Simulation summary

Cs2YbCl4 (I4/mmm) / DFT (r2SCAN) / r2SCAN gap without the coupling 0.83 eV
Ca2LaCuSe4 (Cmcm) / DFT (r2SCAN) / r2SCAN gap without the coupling 1.23 eV
(NH4)2S2O8 (P2_1/c) / DFT (r2SCAN) / r2SCAN gap without the coupling 4.60 eV
C8H5BrCl3N3 (P21/m) / DFT (r2SCAN) / r2SCAN gap without the coupling 2.44 eV
BaZnP14 (Pnma) / DFT (r2SCAN) / r2SCAN gap without the coupling 1.34 eV
Cs3Y(BO3)2 (P-3m1) / DFT (r2SCAN) / r2SCAN gap without the coupling 3.34 eV
BaSrZnWO6 (F-43m) / DFT (r2SCAN) / r2SCAN gap without the coupling 3.38 eV; vs experiment: BaSrZnWO6 (Fm-3m): band gap = 3.5 eV (powder, 295 K, diffuse reflectance)
RbTlCdCl6 (P312) / DFT (r2SCAN) / r2SCAN gap without the coupling 2.86 eV
ZrGe2F8 (C2/m) / DFT (r2SCAN) / r2SCAN gap without the coupling 4.72 eV
CrO3 (Amm2) / DFT (r2SCAN) / r2SCAN gap without the coupling 1.69 eV; vs experiment: CrO3 (Ama2): optical gap = 2.0 eV (crystalline)
Rb2AsCl3F2 (P-1) / DFT (r2SCAN) / r2SCAN gap without the coupling 3.69 eV
Ba2B2O5 (P2_1/c) / DFT (r2SCAN) / r2SCAN gap without the coupling 4.59 eV